DFT results

Formula, Space group, Theory, Result, measured
TaAlZn₂N₄, Pm, Boltzmann equation in r2SCAN, "relative coherence contribution to the lattice thermal conductivity at 300 K (BTE, r2SCAN) 3.50 %; r2SCAN Boltzmann-transport lattice thermal conductivity anisotropy (highest/lowest direction) at 300 K 1.68; worst-direction phonon thermal conductivity kph at 300 K (Boltzmann transport, r2SCAN) 8.24 W/m-K; mean relative phonon linewidth at 300 K (BTE, r2SCAN) 2.49 %; average lattice thermal conductivity at 300 K (r2SCAN) 10.2 W/m-K", -
Mg4Te3S, Pmm2, Boltzmann equation in r2SCAN+rVV10, "relative coherence contribution to the lattice thermal conductivity at 300 K (BTE, r2SCAN) 0.94 %; r2SCAN Boltzmann-transport lattice thermal conductivity anisotropy (highest/lowest direction) at 300 K 1.37; lattice thermal conductivity along the least conductive direction at 300 K (dispersion-corrected r2SCAN) 7.00 W/m-K; mean relative phonon linewidth at 300 K (BTE, r2SCAN) 0.87 %; directionally averaged lattice thermal conductivity κL at 300 K from the r2SCAN phonon BTE 7.91 W/m-K", -
WGd₆O₁₂, R3̄, Boltzmann equation in r2SCAN, "relative coherence contribution to the lattice thermal conductivity at 300 K (BTE, r2SCAN) 10.94 %; mean relative phonon linewidth at 300 K (BTE, r2SCAN) 2.56 %", -
CdBeGe₂P₄, I4̄, Boltzmann equation in r2SCAN, "relative coherence contribution to the lattice thermal conductivity at 300 K (BTE, r2SCAN) 0.28 %; r2SCAN Boltzmann-transport lattice thermal conductivity anisotropy (highest/lowest direction) at 300 K 1.22; worst-direction phonon thermal conductivity kph at 300 K (Boltzmann transport, r2SCAN) 17.59 W/m-K; mean relative phonon linewidth at 300 K (BTE, r2SCAN) 0.47 %; directionally averaged lattice thermal conductivity κL at 300 K from the r2SCAN phonon BTE 20.17 W/m-K", -
GaTaO4, Pnc2, Boltzmann equation in r2SCAN, "relative coherence contribution to the lattice thermal conductivity at 300 K (BTE, r2SCAN) 7.00 %; r2SCAN Boltzmann-transport lattice thermal conductivity anisotropy (highest/lowest direction) at 300 K 1.50; worst-direction phonon thermal conductivity kph at 300 K (Boltzmann transport, r2SCAN) 5.06 W/m-K; mean relative phonon linewidth at 300 K (BTE, r2SCAN) 2.50 %; directionally averaged lattice thermal conductivity κL at 300 K from the r2SCAN phonon BTE 6.70 W/m-K; r²SCAN κl,avg at T = 300 K and grain size d = 20 nm 3.1 W/m-K", -
Ag2BeSiS4, I-4, Boltzmann equation in r2SCAN, "relative coherence contribution to the lattice thermal conductivity at 300 K (BTE, r2SCAN) 13.84 %; maximum-to-minimum directional phonon thermal conductivity ratio at 300 K from the r²SCAN functional 1.2; κ_lat along the lowest-conductivity axis (T = 300 K, r²SCAN) 1.20 W/m-K; average frequency-normalised phonon broadening at 300 K at the r2SCAN level 3.6 %; directionally averaged lattice thermal conductivity κL at 300 K from the r2SCAN phonon BTE 1.39 W/m-K", -
NbTaSiTe₄, P2₁/c, Boltzmann equation in r2SCAN+rVV10, "relative coherence contribution to the lattice thermal conductivity at 300 K (BTE, r2SCAN) 1.00 %; maximum-to-minimum directional phonon thermal conductivity ratio at 300 K from vdW-corrected r²SCAN 12.4; worst-direction phonon thermal conductivity kph at 300 K (Boltzmann transport, r2SCAN) 1.49 W/m-K; mean fractional phonon linewidth ⟨Γ/ω⟩ at T = 300 K from vdW-corrected r²SCAN 0.7 %; directionally averaged lattice thermal conductivity κL at 300 K from the r2SCAN phonon BTE 12.57 W/m-K", -
SnBe₂SiP₄, I4̄, Boltzmann equation in r2SCAN, "relative coherence contribution to the lattice thermal conductivity at 300 K (BTE, r2SCAN) 0.19 %; r2SCAN Boltzmann-transport lattice thermal conductivity anisotropy (highest/lowest direction) at 300 K 1.25; worst-direction phonon thermal conductivity kph at 300 K (Boltzmann transport, r2SCAN) 36.77 W/m-K; mean relative phonon linewidth at 300 K (BTE, r2SCAN) 0.31 %; directionally averaged lattice thermal conductivity κL at 300 K from the r2SCAN phonon BTE 43.01 W/m-K; r²SCAN κl,avg at T = 300 K and grain size d = 20 nm 5.3 W/m-K", -
PdSe₂ (palladium diselenide), C2/c, Boltzmann equation in r2SCAN, "relative coherence contribution to the lattice thermal conductivity at 300 K (BTE, r2SCAN) 0.72 %; r2SCAN Boltzmann-transport lattice thermal conductivity anisotropy (highest/lowest direction) at 300 K 2.33; worst-direction phonon thermal conductivity kph at 300 K (Boltzmann transport, r2SCAN) 4.92 W/m-K; mean relative phonon linewidth at 300 K (BTE, r2SCAN) 0.63 %; average lattice thermal conductivity at 300 K (r2SCAN) 8.3 W/m-K", "PdSe2 (Pbca): thermal conductivity 9.4 W/(m K) (nanostructure, 9.6 nm, in the basal plane, 295 K, suspended thermal bridge)"
Zr₃Sr₄O₁₀, Pbca, Boltzmann equation in r2SCAN, "relative coherence contribution to the lattice thermal conductivity at 300 K (BTE, r2SCAN) 35.42 %; mean relative phonon linewidth at 300 K (BTE, r2SCAN) 3.82 %; average lattice thermal conductivity at 300 K (r2SCAN) 2.2 W/m-K", -
orthorhombic perovskite calcium hafnate, -, Boltzmann equation in r2SCAN, "relative coherence contribution to the lattice thermal conductivity at 300 K (BTE, r2SCAN) 10.08 %; r2SCAN Boltzmann-transport lattice thermal conductivity anisotropy (highest/lowest direction) at 300 K 1.17; worst-direction phonon thermal conductivity kph at 300 K (Boltzmann transport, r2SCAN) 4.48 W/m-K; mean relative phonon linewidth at 300 K (BTE, r2SCAN) 2.35 %; average lattice thermal conductivity at 300 K (r2SCAN) 4.9 W/m-K", -
Mg7Ge2Bi2, P-4m2, Boltzmann equation in r2SCAN, "relative coherence contribution to the lattice thermal conductivity at 300 K (BTE, r2SCAN) 9.05 %; r2SCAN Boltzmann-transport lattice thermal conductivity anisotropy (highest/lowest direction) at 300 K 2.49; worst-direction phonon thermal conductivity kph at 300 K (Boltzmann transport, r2SCAN) 1.18 W/m-K; mean relative phonon linewidth at 300 K (BTE, r2SCAN) 2.21 %; average lattice thermal conductivity at 300 K (r2SCAN) 2.35 W/m-K", -
CrSiS3, P-31m, Boltzmann equation in r2SCAN+rVV10, "relative coherence contribution to the lattice thermal conductivity at 300 K (BTE, r2SCAN) 0.55 %; mean relative phonon linewidth at 300 K (BTE, r2SCAN) 0.40 %", -
MgBiO₃, R3, Boltzmann equation in r2SCAN, "relative coherence contribution to the lattice thermal conductivity at 300 K (BTE, r2SCAN) 11.81 %; r2SCAN Boltzmann-transport lattice thermal conductivity anisotropy (highest/lowest direction) at 300 K 1.03; worst-direction phonon thermal conductivity kph at 300 K (Boltzmann transport, r2SCAN) 3.50 W/m-K; mean relative phonon linewidth at 300 K (BTE, r2SCAN) 3.07 %; average lattice thermal conductivity at 300 K (r2SCAN) 3.54 W/m-K", -
ScSbO₄, P2/c, Boltzmann equation in r2SCAN, "relative coherence contribution to the lattice thermal conductivity at 300 K (BTE, r2SCAN) 2.07 %; r2SCAN Boltzmann-transport lattice thermal conductivity anisotropy (highest/lowest direction) at 300 K 1.24; worst-direction phonon thermal conductivity kph at 300 K (Boltzmann transport, r2SCAN) 14.56 W/m-K; mean relative phonon linewidth at 300 K (BTE, r2SCAN) 1.01 %; directionally averaged lattice thermal conductivity κL at 300 K from the r2SCAN phonon BTE 15.87 W/m-K", -
Sb₂OSe₂, C2/m, Boltzmann equation in r2SCAN+rVV10, "relative coherence contribution to the lattice thermal conductivity at 300 K (BTE, r2SCAN) 9.75 %; r2SCAN Boltzmann-transport lattice thermal conductivity anisotropy (highest/lowest direction) at 300 K 5.46; worst-direction phonon thermal conductivity kph at 300 K (Boltzmann transport, r2SCAN) 0.84 W/m-K; mean relative phonon linewidth at 300 K (BTE, r2SCAN) 5.21 %; directionally averaged lattice thermal conductivity κL at 300 K from the r2SCAN phonon BTE 2.15 W/m-K", -
CdAs₂ (cadmium diarsenide), I4₁22, Boltzmann equation in r2SCAN+rVV10, "relative coherence contribution to the lattice thermal conductivity at 300 K (BTE, r2SCAN) 2.53 %; maximum-to-minimum directional phonon thermal conductivity ratio at 300 K from vdW-corrected r²SCAN 2; lattice thermal conductivity along the least conductive direction at 300 K (dispersion-corrected r2SCAN) 2.72 W/m-K; mean fractional phonon linewidth ⟨Γ/ω⟩ at T = 300 K from vdW-corrected r²SCAN 1.8 %; directionally averaged lattice thermal conductivity κL at 300 K from the r2SCAN phonon BTE 3.65 W/m-K", -
InGeSe₃, P3̄1m, Boltzmann equation in r2SCAN+rVV10, "relative coherence contribution to the lattice thermal conductivity at 300 K (BTE, r2SCAN) 4.00 %; r2SCAN Boltzmann-transport lattice thermal conductivity anisotropy (highest/lowest direction) at 300 K 3.55; worst-direction phonon thermal conductivity kph at 300 K (Boltzmann transport, r2SCAN) 1.29 W/m-K; mean relative phonon linewidth at 300 K (BTE, r2SCAN) 1.90 %; direction-averaged lattice thermal conductivity κL at 300 K from dispersion-corrected r2SCAN 3.5 W/m-K", -
GaLa₃O₆, Cmc2₁, Boltzmann equation in r2SCAN, "relative coherence contribution to the lattice thermal conductivity at 300 K (BTE, r2SCAN) 11.48 %; r2SCAN Boltzmann-transport lattice thermal conductivity anisotropy (highest/lowest direction) at 300 K 1.65; worst-direction phonon thermal conductivity kph at 300 K (Boltzmann transport, r2SCAN) 2.54 W/m-K; mean relative phonon linewidth at 300 K (BTE, r2SCAN) 2.58 %; average lattice thermal conductivity at 300 K (r2SCAN) 3.23 W/m-K", -
Be₂SiO₄ (beryllium silicate), Pnma, Boltzmann equation in r2SCAN, "relative coherence contribution to the lattice thermal conductivity at 300 K (BTE, r2SCAN) 0.78 %; r2SCAN Boltzmann-transport lattice thermal conductivity anisotropy (highest/lowest direction) at 300 K 1.54; κ_lat along the lowest-conductivity axis (T = 300 K, r²SCAN) 53.8 W/m-K; mean relative phonon linewidth at 300 K (BTE, r2SCAN) 0.38 %; directionally averaged lattice thermal conductivity κL at 300 K from the r2SCAN phonon BTE 64.34 W/m-K", -
LuHO (lutetium oxyhydride), P2₁/c, Boltzmann equation in r2SCAN, "relative coherence contribution to the lattice thermal conductivity at 300 K (BTE, r2SCAN) 1.00 %; r2SCAN Boltzmann-transport lattice thermal conductivity anisotropy (highest/lowest direction) at 300 K 2.03; worst-direction phonon thermal conductivity kph at 300 K (Boltzmann transport, r2SCAN) 14.64 W/m-K; mean relative phonon linewidth at 300 K (BTE, r2SCAN) 1.00 %; directionally averaged lattice thermal conductivity κL at 300 K from the r2SCAN phonon BTE 23.55 W/m-K; r²SCAN κl,avg at T = 300 K and grain size d = 20 nm 6.1 W/m-K", -
NiGa₂S₄ (nickel gallium sulfide), P3̄m1, Boltzmann equation in r2SCAN+rVV10, "relative coherence contribution to the lattice thermal conductivity at 300 K (BTE, r2SCAN) 0.00 %; mean fractional phonon linewidth ⟨Γ/ω⟩ at T = 300 K from vdW-corrected r²SCAN 0.8 %", -
LaBiO4, C2/c, Boltzmann equation in r2SCAN, "relative coherence contribution to the lattice thermal conductivity at 300 K (BTE, r2SCAN) 7.00 %; maximum-to-minimum directional phonon thermal conductivity ratio at 300 K from the r²SCAN functional 1.5; κ_lat along the lowest-conductivity axis (T = 300 K, r²SCAN) 3.71 W/m-K; average frequency-normalised phonon broadening at 300 K at the r2SCAN level 2.4 %; directionally averaged lattice thermal conductivity κL at 300 K from the r2SCAN phonon BTE 4.36 W/m-K", -
LSO (LSO), -, Boltzmann equation in r2SCAN, "relative coherence contribution to the lattice thermal conductivity at 300 K (BTE, r2SCAN) 10.96 %; r2SCAN Boltzmann-transport lattice thermal conductivity anisotropy (highest/lowest direction) at 300 K 1.16; κ_lat along the lowest-conductivity axis (T = 300 K, r²SCAN) 3.20 W/m-K; mean relative phonon linewidth at 300 K (BTE, r2SCAN) 1.83 %; directionally averaged lattice thermal conductivity κL at 300 K from the r2SCAN phonon BTE 3.53 W/m-K", "thermal conductivity 5.3 W/(m K) (monoclinic C, single crystal)"
perovskite sodium magnesium hydride, -, Boltzmann equation in r2SCAN, "relative coherence contribution to the lattice thermal conductivity at 300 K (BTE, r2SCAN) 8.00 %; r2SCAN Boltzmann-transport lattice thermal conductivity anisotropy (highest/lowest direction) at 300 K 1.12; worst-direction phonon thermal conductivity kph at 300 K (Boltzmann transport, r2SCAN) 5.64 W/m-K; mean relative phonon linewidth at 300 K (BTE, r2SCAN) 3.70 %; average lattice thermal conductivity at 300 K (r2SCAN) 6.08 W/m-K", -
NaBaBr3, Pnma, Boltzmann equation in r2SCAN, "relative coherence contribution to the lattice thermal conductivity at 300 K (BTE, r2SCAN) 44.00 %; mean relative phonon linewidth at 300 K (BTE, r2SCAN) 7.20 %", -
α-niobium dioxide, I4₁/a, Boltzmann equation in r2SCAN, "relative coherence contribution to the lattice thermal conductivity at 300 K (BTE, r2SCAN) 18.31 %; average frequency-normalised phonon broadening at 300 K at the r2SCAN level 2.4 %", -
NbMg₂O₂F₃, Imm2, Boltzmann equation in r2SCAN, "relative coherence contribution to the lattice thermal conductivity at 300 K (BTE, r2SCAN) 3.27 %; maximum-to-minimum directional phonon thermal conductivity ratio at 300 K from the r²SCAN functional 5.6; κ_lat along the lowest-conductivity axis (T = 300 K, r²SCAN) 4.17 W/m-K; average frequency-normalised phonon broadening at 300 K at the r2SCAN level 1.0 %; directionally averaged lattice thermal conductivity κL at 300 K from the r2SCAN phonon BTE 13.81 W/m-K", -
Re₂Mo₁₀ThPbSe₆S₁₀, P1̄, Boltzmann equation in r2SCAN, "relative coherence contribution to the lattice thermal conductivity at 300 K (BTE, r2SCAN) 9.55 %; r2SCAN Boltzmann-transport lattice thermal conductivity anisotropy (highest/lowest direction) at 300 K 1.50; worst-direction phonon thermal conductivity kph at 300 K (Boltzmann transport, r2SCAN) 1.10 W/m-K; average frequency-normalised phonon broadening at 300 K at the r2SCAN level 1.2 %; average lattice thermal conductivity at 300 K (r2SCAN) 1.38 W/m-K", -
CdCu₂SiTeSe₃, Cm, Boltzmann equation in r2SCAN, "relative coherence contribution to the lattice thermal conductivity at 300 K (BTE, r2SCAN) 3.43 %; r2SCAN Boltzmann-transport lattice thermal conductivity anisotropy (highest/lowest direction) at 300 K 1.18; worst-direction phonon thermal conductivity kph at 300 K (Boltzmann transport, r2SCAN) 2.91 W/m-K; mean relative phonon linewidth at 300 K (BTE, r2SCAN) 3.34 %; directionally averaged lattice thermal conductivity κL at 300 K from the r2SCAN phonon BTE 3.23 W/m-K", -
SnS₂ (tin disulfide), R3̄m, Boltzmann equation in r2SCAN+rVV10, "relative coherence contribution to the lattice thermal conductivity at 300 K (BTE, r2SCAN) 1.00 %; mean relative phonon linewidth at 300 K (BTE, r2SCAN) 1.90 %; direction-averaged lattice thermal conductivity κL at 300 K from dispersion-corrected r2SCAN 10.2 W/m-K", "SnS2 (P-3m1): thermal conductivity 3.45 W/(m K) (nanostructure, 16 nm, in the basal plane, 295 K, microfabricated thermoelectric measurement platform)"
Hg4As3P5, P1, Boltzmann equation in r2SCAN+rVV10, "relative coherence contribution to the lattice thermal conductivity at 300 K (BTE, r2SCAN) 3.13 %; r2SCAN Boltzmann-transport lattice thermal conductivity anisotropy (highest/lowest direction) at 300 K 1.46; worst-direction phonon thermal conductivity kph at 300 K (Boltzmann transport, r2SCAN) 1.39 W/m-K; mean relative phonon linewidth at 300 K (BTE, r2SCAN) 1.25 %; directionally averaged lattice thermal conductivity κL at 300 K from the r2SCAN phonon BTE 1.62 W/m-K", -